Computed values

[DFT-PBEsol] AgNiMg₂ (space group Fm-3m, #225): elastic modulus C44 = 59.81 GPa, ν (Hill average) = 0.331, vL (polycrystal) = 4.708 km s⁻¹, polycrystalline shear wave velocity = 2.364 km s⁻¹, elastic Debye temperature θD = 315.4 K
[evGW@r2SCAN] wurtzite BP (space group P6₃mc, #186), +3% strain along [11-20], no Poisson relaxation: calculated min. direct gap = 3.494 eV; vs observed: BP (F-43m): smallest direct gap 4.25 eV (film, photo- and electroreflectance)
[DFT-PBEsol] RhFrF₆ (space group R-3, #148) (remark: without LO-TO splitting): highest phonon wavenumber at q = 0 (without LO–TO splitting) = 631 cm^-1
[DFT-HSE06] In₃Sc₄N₇ (space group R3m, #160), uniaxial strain ∥ [0001]: -1.5%: calculated bandgap = 1.93 eV
[SevenNet-0 (machine-learned potential)] Pd₂LaCaAs₂ (space group P-3m1, #164): formation energy from the elements = -1.13 eV atom⁻¹
[PET-OMAD-S (machine-learned potential)] Ga₂PdPtTi₂ (space group P-6m2, #187): formation energy from the elements = -0.78 eV atom⁻¹
[DFT-HSE06] IrAuS₂ (space group R-3m, #166), uniaxial strain ∥ [0001]: -1%: mean transverse normal strain = 0.376 %
[DFT-PBEsol] TiTlCsF₆ (space group P312, #149) (remark: doubtful: two programs disagree under PBEsol): birefringence (ne − no) = -0.123
[DFT-HSE06] TaRuCo (space group P63/mmc), -3% uniaxial strain along [0001]: cell volume per atom = 13.2 A^3/atom
[DFT-PBEsol] RuZr₂ (space group P-3m1, #164): cell volume per atom = 18.2 A^3/atom
[DFT-HSE06] GaKSSe (space group C2/m, #12): calculated min. direct gap = 2.276 eV
[HSE06+D3] S (space group P3₂21, #154), +1.5% strain along [0001], no Poisson relaxation: calculated min. direct gap = 3.480 eV, elastic strain energy = 2.318 meV/atom, stress along the uniaxial loading direction (positive for tension) = 1.942 GPa
[OFR2] IrPt3 (space group Pmmm): cell volume per atom = 14.9 A^3/atom
[DFT (LDA)] Ga₂Cs₂BrCl₅ (space group P1, #1) (remark: doubtful: it includes the strain energy of another functional's geometry): E_mix (ref. CsGaCl₃ and CsGaBr₃, both P-1) = 2.191 meV/atom
[vdW-DF-cx] As (space group R-3m): cell volume per atom = 26.2 A^3/atom; vs observed: As (Cmce): volume 22.13 Å³/atom (diffraction)
[MN15-L] Sn₇Pd₅ (space group I4mm, #107), uniaxial strain ∥ [100]: -4.5%: calculated bandgap = 0.00 eV
[DFT-HSE06] KAg3ZrSe4 (space group P-43m), +1.6% uniaxial strain along [110]: lowest zone-center optical phonon frequency (negative if imaginary) = 39.10 cm^-1
[DFT-PBEsol] SnCu₂BeSe₂S₂ (space group C2, #5): bulk modulus K = 77 GPa
[DFT-PBEsol] ordered Ga₀.₇₅Al₀.₂₅N (space group Amm2, #38): cell volume per atom = 11.2 A^3/atom
[DFT-r2SCAN] Sr₄Se₂BrCl₃ (space group Cm, #8), at the lattice parameters of Sr₄Te₂BrCl₃: lowest zone-center optical phonon frequency (negative if imaginary) = 51.57 cm^-1, average electronic part of the relative permittivity = 3.412, static refractive index n(0) averaged over directions = 1.847
[DFT-PBEsol] PtLaAsF (space group P4/nmm, #129) (remark: without LO-TO splitting): highest phonon wavenumber at q = 0 (without LO–TO splitting) = 260 cm^-1
[vdW-DF] SnCa₃S₄ (space group P4/mmm, #123), at 6 GPa: cell volume per atom = 22.8 A^3/atom
[DFT-r2SCAN] NbHf₂As (space group P4/mmm, #123): DOS within ~0.2 eV of EF = 0.511 states/eV per atom, average band velocity magnitude at EF = 4.480 10⁵ m/s
[DFT-PBEsol] CuScS₂ (space group R-3m, #166): ε(0) = 13.6